compound & space group & case & functional & remark & result & experiment \\
\hline
NiSb$_2$Tl & P$\bar{4}$m2 & on the lattice of TlAlSb2 & DFT (PBE) & - & average DOS within approximately ±0.2 eV of the Fermi level 0.520 states/eV per atom; average electron speed at the Fermi level 4.207 10⁵ m/s & - \\
hexagonal La$_{2}$Ge & P6$_{3}$/mmc & - & PBEsol+SOC & - & average DOS within approximately ±0.2 eV of the Fermi level 1.488 states/eV per atom & - \\
HfTa2Nb2C5 & Cm & - & DFT (PBEsol) & - & average DOS within approximately ±0.2 eV of the Fermi level 0.311 states/eV per atom & - \\
trigonal NbMoS$_{3}$Se & P3m1 & uniaxial [1$\bar{1}$00] strain of -0.5% & GFN1-xTB (tight binding) & - & average DOS within approximately ±0.2 eV of the Fermi level 0.781 states/eV per atom; E$_{strain}$ 0.120 meV per atom; uniaxial normal stress (compression negative) -0.601 GPa & - \\
tetragonal Mn$_{2}$GaAl$_{2}$Pb & P4mm & - & r2SCAN+rVV10 & - & average DOS within approximately ±0.2 eV of the Fermi level 0.534 states/eV per atom; spin polarisation in the vicinity of the Fermi level -31.84 %; largest local magnetic moment (spin contribution) 3.193 Bohr magnetons & - \\
B2 FeRh & Pm-3m & - & r2SCAN meta-GGA & - & average DOS within approximately ±0.2 eV of the Fermi level 0.795 states/eV per atom; average electron speed at the Fermi level 3.279 10⁵ m/s; spin polarisation in the vicinity of the Fermi level -81.01 %; arithmetic mean of the Voigt and Reuss shear moduli 86.84 GPa; Hill-averaged Young's modulus 230.0 GPa; elastic stiffness constant C$_{11}$ 302.2 GPa & Young's modulus = 170 GPa (measured Young's modulus) \\
orthorhombic SnSi$_{2}$ & Imma & at 3 GPa & rSCAN & - & average DOS within approximately ±0.2 eV of the Fermi level 0.115 states/eV per atom & - \\
monoclinic Ni$_{5}$Ge$_{2}$Si$_{3}$ & C2/m & - & DFT (PBEsol) & - & average DOS within approximately ±0.2 eV of the Fermi level 0.477 states/eV per atom & - \\
tetragonal ZnCdO$_{2}$ & P4/mmm & - & LDA (VWN) & doubtful & average DOS within approximately ±0.2 eV of the Fermi level 0.043 states/eV per atom & - \\
RuCo3Si4 & R3 & - & DFT (PBE) & - & average DOS within approximately ±0.2 eV of the Fermi level 0.561 states/eV per atom; spin polarisation in the vicinity of the Fermi level -49.06 %; largest local magnetic moment (spin contribution) 0.292 Bohr magnetons & - \\
cubic germanium selenide (GeSe) & F$\bar{4}$3m & - & DFT-LDA & - & average DOS within approximately ±0.2 eV of the Fermi level 0.284 states/eV per atom; average electron speed at the Fermi level 4.668 10⁵ m/s; energy difference ΔE vs. the rock salt (B1) structure 367.0 meV per atom & - \\
orthorhombic AgCu$_{2}$Sn & Amm2 & (100) biaxial strain, ε = +2% & DFT-LDA & - & average DOS within approximately ±0.2 eV of the Fermi level 0.257 states/eV per atom & - \\
orthorhombic Cu$_{3}$Al & Pmmn & - & DFT (PBE) & - & average DOS within approximately ±0.2 eV of the Fermi level 0.326 states/eV per atom & - \\
trigonal GaAl$_{2}$As$_{2}$Bi & P3m1 & fixed GaAl$_{2}$As$_{2}$Sb cell & r2SCAN+D4 & - & average DOS within approximately ±0.2 eV of the Fermi level 0.028 states/eV per atom & - \\
MgSnAs2 & Ima2 & on the lattice of MgSnSb2 & DFT (PBEsol) & - & average DOS within approximately ±0.2 eV of the Fermi level 0.467 states/eV per atom & - \\
tetragonal BaZrAu$_{4}$Al$_{4}$ & P4mm & at 8 GPa & optB88-vdW & - & average DOS within approximately ±0.2 eV of the Fermi level 0.507 states/eV per atom & - \\
hexagonal Rb$_{2}$CdHfSe$_{4}$ & P$\bar{6}$m2 & +1.5% biaxial strain in (0001), no Poisson relaxation & DFT (PBE) & doubtful & average DOS within approximately ±0.2 eV of the Fermi level 0.560 states/eV per atom & - \\
rhombohedral MgGa$_{2}$P$_{2}$ & R$\bar{3}$m & - & r2SCAN meta-GGA & - & average DOS within approximately ±0.2 eV of the Fermi level 0.059 states/eV per atom & - \\
WNb2 & P-3m1 & - & PW91 & - & average DOS within approximately ±0.2 eV of the Fermi level 0.840 states/eV per atom & - \\
PtTe & - & freestanding sheet & r2SCAN meta-GGA & - & average DOS within approximately ±0.2 eV of the Fermi level 0.545 states/eV per atom & - \\
rock-salt VC & Fm-3m & - & PW91 & - & average DOS within approximately ±0.2 eV of the Fermi level 0.571 states/eV per atom; average electron speed at the Fermi level 4.624 10⁵ m/s & - \\
marcasite-type cobalt diarsenide & - & - & LAK & - & average DOS within approximately ±0.2 eV of the Fermi level 0.261 states/eV per atom & - \\
orthorhombic TaW & Cmmm & - & DFT (PBEsol) & - & average DOS within approximately ±0.2 eV of the Fermi level 0.716 states/eV per atom; average electron speed at the Fermi level 6.618 10⁵ m/s & - \\
orthorhombic Co$_{2}$PtSi$_{6}$ & Immm & fixed Co$_{2}$NiSi$_{6}$ cell & DFT (PBE) & - & average DOS within approximately ±0.2 eV of the Fermi level 0.241 states/eV per atom & - \\